Computed values

AgPdP (F-43m) by hybrid DFT (HSE06) -> calculated band gap 0.00 eV
Sr2PdZnN (P4/mmm) by DFT (LDA) -> formation energy -0.53 eV/atom
Sr2Mg2SiGe (P4mm), -2.25% strain along [110], no Poisson relaxation by DFT-PBEsol (remark: without LO-TO splitting) -> highest zone-center phonon frequency 295 cm-1
Sr2CaAl (P4/mmm) by DFT-PBEsol -> lowest optical phonon at the zone centre (negative if imaginary) 81.54 cm⁻¹, resistivity from phonons at 300 K (in the basal plane) 31.24 μΩ cm, resistivity from phonons at 300 K (along c) 35.44 μΩ cm, electron-phonon coupling constant λ 0.283, electrons' mean free path at 300 K 8.641 nm
PtNi2Si4 (R-3m) by DFT (r2SCAN) -> density of states within about 0.2 eV of the Fermi level 0.256 states/eV per atom
ordered HgS0.4Se0.6 (Imm2) by PET-MAD-S 1.6 (machine-learned potential) -> bulk modulus 49 GPa
Ti2CCl2 MXene by r2SCAN+D3(BJ) (remark: without LO-TO splitting) -> highest zone-center phonon frequency 616 cm-1
Pb2Ti3O8 (C2/m), (010) in-plane biaxial strain of +1.5%, no out-of-plane cell relaxation by DFT-PBEsol -> energy relative to the unstrained cell 3.608 meV/atom, mean in-plane stress, positive in tension 2.666 GPa
Cd2Hg2Se3Te (P3m1) by SevenNet-l3i5 (machine-learned potential) -> elastic constant C44 10.69 GPa, Poisson's ratio (Hill average) 0.366, longitudinal speed of sound in a polycrystal 2.924 km/s, transverse speed of sound in a polycrystal 1.343 km/s, elastic Debye temperature 141.9 K
Mn2Pt3 (I4/mmm) by PBEsol+SOC (remark: not the ground state) -> calculated band gap 0.00 eV
HfTiN2Br2 (P2/m) by MACE-MPA-0+D3(BJ) (machine-learned potential) -> volume 17.8 Å³/atom
Na2Li2BaP2 (R-3m) by PET-MAD-S 1.6 (machine-learned potential) -> formation energy -0.83 eV/atom
Cd2HgZn3Te6 (P3m1) by Stillinger-Weber (force field) -> lowest optical phonon at the zone centre (negative if imaginary) 22.04 cm⁻¹
CoB (Cmcm) by MACE-MPA-0 (machine-learned potential) -> volume 7.9 Å³/atom; vs measured: CoB (Pnma): volume 7.86 Å³/atom (diffraction)
Rb2TeBr6 (I4/m) by DFT (r2SCAN) -> lattice constant a 7.612 Å, lattice constant c 11.12 Å, density 4.009 g/cm³, mean distance to the nearest neighbour 2.919 Å, mean distance from Br to its nearest neighbour 2.720 Å
Sc3GaN (P6_3/mmc) by HSE12s -> volume 17.3 Å³/atom